Simulation summary

We ran PBE on copper(I) fluoride (CuF) (P6₃mc, hexagonal) and found that its mean atomic volume is 12.1 A^3/atom.
We ran vdW-DF-cx on NbZrHf₂O₈ (Amm2, orthorhombic) (shear strain of +1.5% between the [001] and [010] directions) and found that its calculated electronic band gap is 0.00 eV.
We ran MACE-MPA-0 (machine-learned potential) on MoNi (P4/mmm) and found that its E_f is 0.07 eV atom⁻¹.
When ordered Ge₁.₅Si₁.₅N₄ (Pm, monoclinic) is calculated with PBE+D3(BJ), the calculated electronic band gap is 2.95 eV.
Experiment gives AlAg (R-3m) a volume of 17.18 Å³/atom (diffraction). When AlAg (P3̄m1, trigonal) is calculated with EAM (force field) (remark: doubtful: it relaxed to a cell whose proportions differ from the given one's by over 8%), the mean atomic volume is 17.0 A^3/atom.
When Mg₃Sb₂P₄ (P4̄3m, cubic) (ε_biax = +2.4% in the (001) plane) is calculated with r2SCAN, the average DOS within approximately ±0.2 eV of the Fermi level is 0.196 states/eV per atom and the mean in-plane stress (negative in compression) is 1.524 GPa.
We ran PET-OMAD-S (machine-learned potential) on Ga5AlBi6 (P3m1) and found that its mean atomic volume is 31.7 A^3/atom.
When Ti₃Lu₄O₁₂ (R3̄, rhombohedral) (ε_biax = -1% in the (0001) plane) is calculated with r2SCAN, the strain energy is 3.182 meV per atom and the mean in-plane stress (negative in compression) is -4.239 GPa.